compound & space group & case & functional & remark & result & measured \\
\hline
Mg$_{3}$Zn$_{3}$W$_{2}$N$_{8}$ & Pm & - & mBJ & doubtful & hole effective mass (harmonic mean over directions) 1.528 m_e & - \\
ordered Zn$_{0.25}$Cd$_{0.75}$O & P-43m & (111)-plane biaxial strain: -1% & DFT-LDA & - & strain energy per atom 1.327 meV atom⁻¹; avg. in-plane stress (+ = tension) -1.465 GPa & - \\
B2 CoAl & Pm-3m & - & PET-OMat-S (machine-learned potential) & - & energy per atom referenced to the P2/m structure -177.9 meV atom⁻¹ & - \\
ordered RuGe$_{0.5}$Si$_{0.5}$ & P2$_{1}$ & uniaxially strained by -1.5% along [010] & r²SCAN & - & cell volume per atom 13.6 A^3/atom & - \\
CaBaZr2O6 & P4mm & - & rigid-ion Morse (force field) & doubtful & cell volume per atom 14.4 A^3/atom & - \\
GeCSi$_{4}$N$_{8}$ & R3m & - & PET-OMAD-S (machine-learned potential) & - & cell volume per atom 8.5 A^3/atom & - \\
Ti$_{2}$NbVO$_{8}$ & C2/m & at 6 GPa & DFT-LDA & - & computed energy gap 0.00 eV & - \\
ErReNi$_{4}$ & F-43m & - & GGA-PBEsol & doubtful & total magnetic moment per atom 0.18 Bohr magnetons per atom & - \\
Ba$_{3}$ZrNb$_{2}$O$_{9}$ & P-3m1 & - & r²SCAN & - & electronic DOS in a window of about ±0.4 eV centered on the Fermi energy 0.236 states/eV per atom & - \\
ordered In$_{0.5}$Al$_{0.5}$P & R3m & uniaxially strained by +1.2% along [11-20] & r²SCAN & - & hole effective mass (harmonic mean over directions) 0.292 m_e; strain energy per atom 1.120 meV atom⁻¹; applied uniaxial stress (σ > 0 for tension) 1.292 GPa & - \\
ordered In$_{0.25}$Al$_{0.75}$N & Cm & uniaxially strained by +3% along [010] & GGA-PBEsol & - & computed E$_{g}$^dir 2.269 eV & - \\
FeO & Fm-3m & - & LDA (VWN) & - & total magnetic moment per atom 2.00 Bohr magnetons per atom & - \\
TaNbBi2 & Imm2 & - & GGA-PBE & doubtful & isotropic shear modulus μ (Hill approximation) 27.98 GPa; Young's modulus E in the Hill approximation 77.27 GPa; Poisson's ratio from the Hill-averaged bulk and shear moduli 0.381; polycrystalline longitudinal elastic wave velocity v$_{l}$ 3.428 km s⁻¹; aggregate shear-wave velocity V$_{S}$ 1.505 km s⁻¹; Debye temperature Θ$_{D}$ from the average sound velocity 177.2 K & - \\
rock-salt HfN & Fm-3m & - & rSCAN & - & electronic DOS in a window of about ±0.2 eV centered on the Fermi energy 0.293 states/eV per atom; average Fermi velocity 11.22 10⁵ m/s; isotropic shear modulus μ (Hill approximation) 172.6 GPa; Young's modulus E in the Hill approximation 433.0 GPa; stiffness matrix element C11 638.1 GPa; stiffness matrix element C12 121.5 GPa & shear modulus 202 GPa (cubic), Young's modulus 420 GPa (ceramic, 298 K, 5% porosity), C11 679 GPa (rock salt), C12 119 GPa (295 K, neutron scattering) \\
HfZrSe$_{2}$Te$_{2}$ & P-3m1 & (0001)-plane biaxial strain: -1.5% & r2SCAN+D3(BJ) & - & computed energy gap 0.00 eV & - \\
BaSrTi$_{2}$O$_{6}$ & P4/mmm & - & GGA-PBEsol & - & unit-cell parameter a 3.941 Å; cell parameter along the c axis 7.878 Å; mass per unit volume 5.653 g cm⁻³; mean NN distance 2.122 Å & - \\